Simulation summary

Compound & Symmetry & Case & experiment & Functional & Remark & Result \\
\hline
(0 1 0) orthorhombic MoMn surface & Cmmm & film 16.9 angstroms in thickness & - & DFT-PBEsol & doubtful & density of states within about 0.2 eV of the Fermi level 1.123 states/eV per atom; spin polarisation near the Fermi level 29.23 %; largest spin moment on one atom 2.036 μB \\
(0001) D019 WIr₃ surface & - & film 11.0 angstroms in thickness & - & rev-vdW-DF2 & doubtful: it includes the strain energy of another functional's geometry & surface energy 3.10 J/m2 \\
B1 InN & - & - & - & PW91 & doubtful & density of states within about 0.4 eV of the Fermi level 0.042 states/eV per atom \\
(0001) β-Sn₃N₄ surface & - & film 6.9 angstroms in thickness & - & DFT-PBE & - & electron affinity 5.53 eV \\
cubic Co₃NiSi₈ & Pm3̄m & - & - & DFT-PBEsol & doubtful & density of states within about 0.4 eV of the Fermi level 0.302 states/eV per atom \\
trigonal Hf₂ZrTiCl₁₂ & P3̄1m & - & - & r2SCAN+D3(BJ) & doubtful: the k-mesh, or the interpolation on it, may be too coarse & net moment 0.04 μB/atom \\
trigonal InGaN₂ & P3m1 & neutral vacancy on the gallium sublattice (V_Ga) (site 2 of 2), 32-atom simulation cell & - & PBE+D3 & - & net spin moment of the cell 3 μB; largest spin moment on one atom 0.632 μB \\
monoclinic Ge₂Si₅C & Pm & neutral vacancy on the carbon sublattice (V_C), pure-element reservoirs, 32-atom supercell & - & DFT-PBE & - & defect formation energy -1.26 eV \\
AlGaN2 & P-4m2 & - & - & DFT-PBEsol & - & volume 10.9 Å³/atom \\
monoclinic Sc₂Al₃GaN₆ & Cm & - & - & PET-OMAD-S (machine-learned potential) & - & shear modulus (Hill average) 151.3 GPa; Young's modulus (Hill average) 369.1 GPa; highest zone-centre vibration of the computed cell 740.5 cm⁻¹; energy of mixing from Sc5GaN6 and Al5GaN6 in the C2/m structure 82.68 meV/atom; Poisson's ratio (Hill average) 0.220; longitudinal speed of sound in a polycrystal 9.442 km/s \\
NaAgO & I4/mmm & (110) surface, 13.2 Å film & - & MACE-MPA-0+D3(BJ) (machine-learned potential) & - & surface energy 0.56 J/m2 \\
(0 1 0) alpha-PbF₂ surface & Pnma & film 3.9 angstroms in thickness & - & DFT-PBEsol & - & surface energy 0.20 J/m2 \\
cubic GaAs & - & neutral lithium interstitial defect (Liᵢ), Ga-rich limit, 32-atom supercell & - & DFT-PBE & doubtful & defect formation energy 0.22 eV \\
TlAlPAs & P3m1 & (11-20) surface, 6.2 Å film & - & DFT-PBEsol & - & electron affinity 4.77 eV \\
C15 CaIr₂ & - & neutral boron interstitial defect (Bᵢ), 24-atom simulation cell & - & DFT-PBE & - & density of states within about 0.4 eV of the Fermi level 0.742 states/eV per atom \\
hexagonal Sr₂Sc₂CAs₂ & P6̄m2 & barium substituting for strontium (Ba_Sr), 1/8 substitution & - & DFT (LDA) & - & density of states within about 0.4 eV of the Fermi level 0.424 states/eV per atom \\
ScInS3 & Cm & - & - & DFT (LDA) & doubtful: it includes the strain energy of another functional's geometry & energy of formation -1.28 eV/atom \\
Y2PCl3 & P4/mmm & - & - & MACE-MPA-0 (machine-learned potential) & - & energy of formation -1.88 eV/atom \\
(1 0 0) monoclinic Mn₂SiGe surface & P2₁ & film 9.2 angstroms in thickness & - & DFT-PBE & - & density of states within about 0.2 eV of the Fermi level 0.638 states/eV per atom; spin polarisation near the Fermi level -10.86 %; largest spin moment on one atom 2.785 μB \\
PbS & - & (110) film, ca. 8 Å thick, outermost lead exchanged for germanium & - & DFT-HSE06 & - & calculated band gap 1.47 eV \\
(1 0 0) orthorhombic Ni₂GaAs surface & Pmn2₁ & film 3.5 angstroms in thickness & - & DFT (LDA) & - & surface energy 1.50 J/m2 \\
(1 0 0) orthorhombic Ag₂CuSn surface & Pmmn & film 9.4 angstroms in thickness & - & DFT-PBE & doubtful & density of states within about 0.2 eV of the Fermi level 0.349 states/eV per atom \\
(0 1 0) orthorhombic InGa₄As₃Sb₂ surface & Imm2 & film 8.5 angstroms in thickness & - & DFT-PBE & - & ionization energy 4.50 eV \\
monoclinic Sb₄As₃Br₃ & C2/m & sheet, 1 ML & - & PBE+D3(BJ) & - & density of states within about 0.2 eV of the Fermi level 0.116 states/eV per atom \\
orthorhombic HfNiGeSi & Pmn2₁ & - & - & DFT-PBEsol & - & volume 14.8 Å³/atom \\
rhombohedral NiClI & R3m & - & - & PBE+D3(BJ) & - & volume 23.8 Å³/atom \\
3R-MoSe2 & R3m & sheet, 2 layers & MoSe2 (3-layer polytype, R3m): optical gap = 1.4 eV (nanostructure, 2 layers, 4 K, photoluminescence) & rVV10 & - & calculated band gap 1.05 eV \\
C & - & boron on a lattice site (B_C) in a sheet, dopant: B, 5.56% & - & HSE03 & - & calculated gap between filled and empty levels 0.000 eV \\
(1 1 0) cubic CsKO surface & F4̄3m & film 7.0 angstroms in thickness & - & HSE06@PBE & - & electron affinity 1.20 eV \\
Zn2HfSnO6 & R3 & neutral Sn-on-Zn antisite (site 2 of 2), 40-atom cell & - & HSE06@PBE & - & calculated gap between filled and empty levels 2.270 eV \\
(112̄0) hexagonal ScCu₂N₂I surface & P6̄m2 & film 8.1 angstroms in thickness & - & DFT (LDA) & - & calculated band gap 0.00 eV \\
tetragonal Sr₂ZrTiO₆ & P4/mmm & - & - & PBE+U & - & volume 13.5 Å³/atom \\